Calculated properties

SrY<sub>2</sub>Cu<sub>2</sub>O<sub>6</sub> (strontium yttrium copper oxide) in I4/mmm, no. 139 / r2SCAN+U / energy of formation: -2.55 eV/atom
cubic BaZrO<sub>3</sub> / strained cells' levels (r2SCAN, without spin-orbit coupling) / holes' deformation potential: 3.1 eV
Ge1 Li2 S4 Sn1 in Cm, no. 8 / DFT (r2SCAN) / energy of formation: -0.88 eV/atom
Ca<sub>3</sub>AlSb<sub>3</sub> (calcium aluminum antimonide) in Pnma, no. 62 / G0W0 with spin-orbit coupling / computed band gap: 0.93 eV; vs experiment: band gap 0.65 eV
211 MAX phase Hf<sub>2</sub>AlC / DFT (r2SCAN) / ratio of the second-greatest to the greatest of the three principal plasma energies: 1 / share of sunlight that a flat surface absorbs: 49 % / transmittance of daylight through a film 10 nm thick: 34 % / plasmonic quality −ε1/ε2 at 633 nm: 0.00 / reflectance at 633 nm: 47 % / contrast of the reflectance between polarisations at 633 nm: 9 points
SO2 in Aea2 / r2SCAN+rVV10 / volume: 17.0 Å³/atom; vs experiment: volume 18.45 Å³/atom (143 K, diffraction)
Sr3Sn2O7 in Cmc21 / derived from AMSET without the carriers' screening of phonons (r2SCAN's bands fitted to HSE06's, with spin-orbit coupling), and from the phonons' Boltzmann equation (r2SCAN) / peak figure of merit with holes at 900 K for the lattice scaled from 300 K: 0.080
aluminate sodalite Sr<sub>4</sub>Al<sub>6</sub>O<sub>12</sub>Se / r2SCAN+rVV10 / volume: 17.5 Å³/atom
Fe7Ni5 in P4/mmm / DFT (r2SCAN) / net moment: 1.92 μB/atom
BaSn(BO3)2 in R-3 / hybrid DFT (HSE06) / computed least direct gap: 6.00 eV
MgHg<sub>2</sub>Te<sub>3</sub> (magnesium mercury telluride) in Cc, no. 9 / hybrid DFT (HSE06) / computed band gap: 1.05 eV
intermetallic Sc<sub>4</sub>Zn(201) surface in C2/m, no. 12 / DFT (PBEsol) / work function: 3.36 eV